{"formula": "Cu (copper)", "sg": "Fm3̄m, #225", "case": "(5 3 1̄) face, unreconstructed, vicinal to (110)", "xc": "r2SCAN+rVV10 on rescaled PBEsol geometries", "remark": "not checked against measurements", "workfunction [eV]": 4.4}
{"formula": "NiAl", "sg": "Pm-3m", "case": "(210) surface, outer planes as cut: Ni/Al/Ni/Al at depths of 0.0/0.6/1.3/1.9 Å", "experiment": "NiAl (CsCl structure (B2), Pm-3m): work function = 4.81 eV ((110) face, photoemission low-energy cutoff)", "xc": "optB88-vdW//rev-vdW-DF2", "remark": "not checked against measurements", "workfunction [eV]": 4.8}
{"formula": "RuAl (ruthenium aluminide)", "sg": "Pm3̄m, #221", "case": "(3 3 1̄) face, unreconstructed, vicinal to (110), lowest-energy edge termination in PBEsol at midway chemical potentials, whose least coordinated atom is Al with 7 neighbours, with 0.5 more Al atoms per period than the crystal and its terraces would have", "xc": "PBEsol", "remark": "not checked against measurements", "workfunction [eV]": 4.7}
{"formula": "Rh(111) with a top layer of composition Rh0.75Ru0.25", "xc": "r2SCAN+rVV10", "remark": "the program warned about an electronic state; the slab's magnetism may be an artefact; the added element's arrangement is assumed", "workfunction [eV]": 5.2}